DFT results

TaSbMo2O11 (No. 160) was studied in r²SCAN+rVV10 (remark: doubtful: it includes the strain energy of another functional's geometry), where its E_f equals -2.22 eV per atom.

Within WC, La2ScAlO6 (No. 6) (remark: doubtful: it includes the strain energy of another functional's geometry) is found to have an E_f of -3.47 eV per atom.

Within DFT-PBEsol, Mg2Pb2TeSe3 (R3m) is found to have an E_f of -0.62 eV per atom.

CoNiPBr (No. 156) was studied in revPBE, where its E_f equals 0.10 eV per atom.

Hf2Ti5N7 (No. 12) (C2/m order with 48% unlike pairs) was studied in r²SCAN+rVV10 (remark: doubtful: it includes the strain energy of another functional's geometry), where its E_f equals -2.03 eV per atom.

HgFeAl4S8 (No. 216) was studied in DFT-PBE (remark: doubtful: it includes the strain energy of another functional's geometry), where its E_f equals -0.99 eV per atom.

Within MACE-MPA-0 (machine-learned potential), Ag5InPO6 (No. 149) is found to have an E_f of -0.89 eV per atom.

ScTaO4 (No. 36) was studied in DFT-PBEsol (remark: doubtful: it includes the strain energy of another functional's geometry), where its E_f equals -3.15 eV per atom.

Within revTPSS, WVS4 (No. 65) (remark: doubtful: it includes the strain energy of another functional's geometry) is found to have an E_f of -0.54 eV per atom.

SbNbP2Cl2 (P-6m2) was studied in PBE+D3(BJ), where its E_f equals -0.09 eV per atom.

Within DFT-PBE, Li4Ag2ZnGe (No. 160) (remark: doubtful: it includes the strain energy of another functional's geometry) is found to have an E_f of -0.26 eV per atom.

Cu3Mn3BiSb2 (No. 156) was studied in SevenNet-0 (machine-learned potential), where its E_f equals 0.12 eV per atom.

Within DFT-PBE, TiHI (No. 194) is found to have an E_f of -0.08 eV per atom.

Within WC, alpha-PbO2-type GeO2 is found to have an E_f of -1.61 eV per atom. In the lab, GeO2 (phase not stated) shows a formation enthalpy of -128.6 kcal/mol (298 K).

Within DFT-PBEsol, PbTaTe3 (No. 194) is found to have an E_f of -0.08 eV per atom.

Within DFT-PBEsol, ilmenite-type CdGeO3 is found to have an E_f of -1.53 eV per atom.

ordered Cd0.75Zn0.25Te (No. 6) was studied in PET-MAD-S 1.6 (machine-learned potential), where its E_f equals -0.57 eV per atom.

Within DFT-PBE, Pb2Si2CGe3 (No. 6) (remark: doubtful: it includes the strain energy of another functional's geometry) is found to have an E_f of 0.42 eV per atom.

Within DFT-PBEsol, TiSnSi2O8 (P-4m2) is found to have an E_f of -2.43 eV per atom.

RbAgS (No. 129) was studied in DFT-PBEsol, where its E_f equals -0.61 eV per atom.

Within DFT-PBE, Li2CoTiO4 (No. 2) is found to have an E_f of -2.10 eV per atom.

MoSTe (No. 160) was studied in r²SCAN+rVV10, where its E_f equals -0.62 eV per atom.

Within vdW-DF-C09, cubic SrSnO3 (Pm-3m) is found to have an E_f of -2.39 eV per atom.

InYAl2N4 (No. 25) was studied in PW91 (remark: doubtful: it includes the strain energy of another functional's geometry), where its E_f equals -0.88 eV per atom.

Ba2WO5 (No. 62) was studied in DFT-PBE, where its E_f equals -2.68 eV per atom.

YTaO4 (No. 115) was studied in DFT-r2SCAN (remark: doubtful: it includes the strain energy of another functional's geometry), where its E_f equals -3.36 eV per atom. Experimentally, YTaO4 (M' monoclinic, P2/c) has a formation enthalpy of -2067 kJ/mol, or -3.571 eV/atom (powder, 298 K, oxide melt solution calorimetry with literature oxide enthalpies).

VTiSi2 (No. 11) was studied in SCAN (remark: doubtful: it includes the strain energy of another functional's geometry), where its E_f equals -0.56 eV per atom.

Ni4AgCuSn2 (No. 166) was studied in DFT-PBEsol (remark: doubtful: it includes the strain energy of another functional's geometry), where its E_f equals -0.05 eV per atom.

ordered AlSb0.5As0.5 (No. 115) was studied in r²SCAN+D3(BJ)-ATM (remark: doubtful: it includes the strain energy of another functional's geometry), where its E_f equals -0.38 eV per atom.

scheelite LuVO4 was studied in DFT-r2SCAN (remark: doubtful: it includes the strain energy of another functional's geometry), where its E_f equals -3.24 eV per atom.

Within rev-vdW-DF2, Pb3Si5 (No. 8) (remark: doubtful: it includes the strain energy of another functional's geometry) is found to have an E_f of 0.32 eV per atom.

MgHgZnS3 (P3m1) was studied in DFT-PBE (remark: doubtful: it includes the strain energy of another functional's geometry), where its E_f equals -0.58 eV per atom.